Simulation summary

compound; symmetry; case; experiment; method; remark; result
Ag1 Al2 Li1 Te4; No. 121; -; -; r2SCAN; -; formation energy per atom -0.63 eV per atom
Fe3 Ga1 Ir4; No. 123; -; -; HSE06; -; theoretical VBM–CBM gap 0.00 eV
Mg5Ni; P4/mmm; -; -; LDA; -; formation energy per atom -0.04 eV per atom
Pt1 Se6 Sn2; No. 162; -; -; rev-vdW-DF2; -; average electron effective mass 0.12 m₀
Mg1 Se3 Te1 Zn3; No. 38; -; -; r2SCAN; -; average volume per atom 25.1 A^3/atom
CrAs2; P-6m2; -; -; PET-OMat-S+D3(BJ) (machine-learned potential); -; "elastic stiffness constant C44 60.42 GPa; Hill-averaged Poisson ratio 0.295; longitudinal sound speed in the polycrystalline material 4.606 km s⁻¹; isotropic aggregate V_S 2.483 km s⁻¹; Debye temperature derived from elastic moduli 323.3 K"
3R beta-CuCNS; R3m; -; -; PBEsol; -; low-frequency dielectric constant 5.7
I2 O2 Pb2 Sr1; No. 12; +2% biaxial strain in the (001) plane; -; r2SCAN+rVV10; -; average volume per atom 28.8 A^3/atom
Al1 Hf2 Si2; No. 71; -; -; HSE06; -; density of electronic states g(E) within roughly 0.2 eV on either side of the Fermi level 0.348 states/eV per atom
Au1 V3; No. 65; -; -; r2SCAN; -; "density of electronic states g(E) within roughly 0.2 eV on either side of the Fermi level 1.056 states/eV per atom; mean carrier speed at the Fermi energy 2.628 10⁵ m/s; unscreened plasma energy averaged over polarisation directions 4.626 eV; direction-averaged resistivity scaling figure of merit (ρ_0λ) 8.779 10⁻¹⁶ Ω m²"
NiAs-type RhBi; No. 194; -; -; PBEsol; without LO-TO splitting; maximum zone-center phonon frequency (no LO-TO splitting) 204 1/cm
Sr3STe2; P-3m1; -; -; HSE06+BSE; -; refractive index at λ = 589 nm from the Bethe–Salpeter equation 2.676
Mo; -; +0.8% biaxial strain in the (111) plane; "Mo (Im-3m): product of resistivity and mean free path 7.7 10⁻¹⁶ Ω m² (film, 295 K, by Fuchs' model, Fuchs-Sondheimer fit of resistivity against thickness); unstrained Mo (Im-3m): plasma energy 7.2 eV (295 K, Drude fit), plasma energy 5.78 eV (from infrared Drude fit, optical)"; revTPSS; -; "density of electronic states g(E) within roughly 0.2 eV on either side of the Fermi level 0.605 states/eV per atom; mean carrier speed at the Fermi energy 7.954 10⁵ m/s; unscreened plasma energy averaged over polarisation directions 8.532 eV; ħω_p,ab 8.533 eV; c-axis unscreened plasma energy 8.530 eV; direction-averaged resistivity scaling figure of merit (ρ_0λ) 6.145 10⁻¹⁶ Ω m²"
Al1 Hf5; No. 65; -; -; HSE06; without LO-TO splitting; maximum zone-center phonon frequency (no LO-TO splitting) 237 1/cm
Br4 In2 K1 Na1; No. 10; -; -; DD-r2SCANH; -; theoretical VBM–CBM gap 4.24 eV
Ta; Im-3m; +1% uniaxial strain along [001]; unstrained Ta (Im-3m): plasma energy 7.2 eV (295 K, Drude fit); AM05; -; "density of electronic states g(E) within roughly 0.2 eV on either side of the Fermi level 1.359 states/eV per atom; mean carrier speed at the Fermi energy 5.884 10⁵ m/s; unscreened plasma energy averaged over polarisation directions 8.828 eV; ħω_p,ab 8.881 eV; c-axis unscreened plasma energy 8.720 eV; direction-averaged resistivity scaling figure of merit (ρ_0λ) 4.256 10⁻¹⁶ Ω m²"
Ga1 In3 Te4; No. 160; -; -; rVV10; -; bulk modulus B 24 GPa
ZrPd2Hg; Fmmm; -; -; r2SCAN; -; "density of electronic states g(E) within roughly 0.4 eV on either side of the Fermi level 0.681 states/eV per atom; maximum zone-centre phonon frequency ω_max of the modelled cell 196.1 1/cm"
Al1 Cu3; No. 25; -; -; HSE06; -; theoretical VBM–CBM gap 0.00 eV
F1 O4 Rb3 Se1; No. 215; -; -; HSE06+BSE; -; "lowest direct exciton binding energy 2.641 eV; refractive index at λ = 589 nm from the Bethe–Salpeter equation 1.607"
K2TaBiO6; Fm-3m; -; -; LDA; -; "VRH shear modulus G 106.4 GPa; E_VRH 261.4 GPa; Hill-averaged Poisson ratio 0.228; longitudinal sound speed in the polycrystalline material 6.564 km s⁻¹; isotropic aggregate V_S 3.894 km s⁻¹"
Au1 V1 Zr1; No. 129; at 2.5 GPa; -; r2SCAN; -; density of electronic states g(E) within roughly 0.2 eV on either side of the Fermi level 0.981 states/eV per atom
Al1 Bi2 In1; No. 115; -; -; PBEsol+D3(BJ)-ATM+SOC; -; wavenumber of the lowest-lying optical phonon at the Brillouin zone centre (negative if imaginary) 16.45 1/cm
Cd4 S2 Se1 Te1; No. 160; +1.5% uniaxial strain along [1-100], other dimensions held; -; Stillinger-Weber (force field); -; "strain energy 1.757 meV/atom; uniaxial normal stress (compression negative) 1.356 GPa"